First-principles data

| crystal | symmetry | case | theory | remark | formation energy [eV per atom] | measured |
|---|---|---|---|---|---|---|
| orthorhombic Ir1 Ru3 | Pmm2 | - | r²SCAN | - | -0.05 | - |
| tetragonal Cd1 F1 P1 Pb1 | P4/nmm | - | SevenNet-l3i5 (machine-learned potential) | doubtful: it includes the strain energy of another functional's geometry | -0.83 | - |
| monoclinic Au3 In2 | C2/m | - | GGA-PBEsol | - | -0.15 | - |
| tetragonal Cr1 Mo1 O6 Sr2 | P4/mmm | - | LDA | not the ground state | -2.85 | - |
| monoclinic O6 Pb1 Sr2 Zr1 | C2/m | - | GGA-PBE | - | -2.50 | - |
| tetragonal As1 Cu3 Se4 | I-42m | - | vdW-DF-C09 | - | -0.01 | formation enthalpy -150 kJ/mol (at 298 K, by electromotive force measurements) |
| monoclinic Bi1 P1 Pb2 S6 | C2/m | - | r2SCAN+rVV10 | doubtful: it includes the strain energy of another functional's geometry | -0.28 | - |
| orthorhombic Eu1 Fe1 Mg7 Ru4 | Imm2 | - | PBE+U | - | 0.02 | - |
| trigonal Al1 Ga1 N1 P1 | P3m1 | - | r2SCAN+rVV10 | - | -0.51 | - |
| hexagonal Ge1 Ni1 Pt1 | P63/mmc | - | PET-OMat-S (machine-learned potential) | - | -0.25 | - |
| HfZrNb2O8 | Cm | - | RPBE | doubtful: it includes the strain energy of another functional's geometry | -2.79 | - |
| monoclinic C3 Nb4 Ta2 | C2/m | C2/m ordering, 39% unlike pairs | LDA | - | -0.57 | - |
| Ga3Al3As2Sb4 | Cm | - | r²SCAN | - | -0.32 | - |
| tetragonal Cu1 Mg4 O5 | I4/m | - | MACE-MPA-0 (machine-learned potential) | - | -2.36 | - |
| orthorhombic nickel germanide | - | - | GGA-PBE | - | -0.27 | - |
| MgCd4ZnTe6 | Cm | - | LDA | doubtful: it includes the strain energy of another functional's geometry | -0.30 | - |
| orthorhombic Hf1 O6 Si2 | C222 | - | GGA-PBEsol | - | -2.90 | - |
| monoclinic ordered Sn0.125Ge0.125Si0.75 | Cm | Cm ordering, 50% unlike pairs | PET-OMat-S (machine-learned potential) | - | 0.08 | - |
| monoclinic Al4 Ge1 Hf1 O14 Si2 | Cm | - | WC | doubtful: it includes the strain energy of another functional's geometry | -2.78 | - |
| Sn2Pb3Si3 | P3m1 | - | SevenNet-l3i5 (machine-learned potential) | - | 0.32 | - |
| RuCo2PdSi8 | P4/mmm | - | MACE-MPA-0 (machine-learned potential) | - | -0.37 | - |
| hexagonal Co6 Ge6 Hf1 | P6/mmm | - | SevenNet-0 (machine-learned potential) | - | -0.35 | - |
| Gd2Au2Sn | P4/mbm | - | PBE+U | - | -0.81 | - |
| monoclinic cobalt aluminide | Cm | - | GGA-PBEsol | - | -0.35 | CoAl (Pm-3m): formation enthalpy -108 kJ/mol |
| cubic perovskite CsHgCl3 | - | - | PET-OMat-S (machine-learned potential) | - | -1.34 | - |
| Ga2PN | P-4m2 | - | MACE-MPA-0 (machine-learned potential) | - | -0.23 | - |
| cubic niobium nitride | - | - | revPBE | doubtful: it includes the strain energy of another functional's geometry | -0.84 | NbN (hexagonal): formation enthalpy -56.8 kcal/mol |
| rhombohedral ordered Zn0.75Hg0.25Se | R3m | - | GGA-PBEsol | - | -0.53 | - |
| trigonal Al2 Ge2 Te5 | P-3m1 | - | r2SCAN+rVV10 | doubtful: it includes the strain energy of another functional's geometry | -0.24 | - |
| orthorhombic Hf2 N5 Nb2 W1 | Immm | - | GGA-PBE | doubtful: it includes the strain energy of another functional's geometry | -1.01 | - |
| trigonal ordered W0.5Mo0.5SSe | P3m1 | - | GGA-PBE | doubtful: it includes the strain energy of another functional's geometry | -0.71 | - |
| trigonal ordered AlTe0.25Se0.25S0.5 | P3m1 | - | r2SCAN+rVV10 | doubtful: it includes the strain energy of another functional's geometry | -0.78 | - |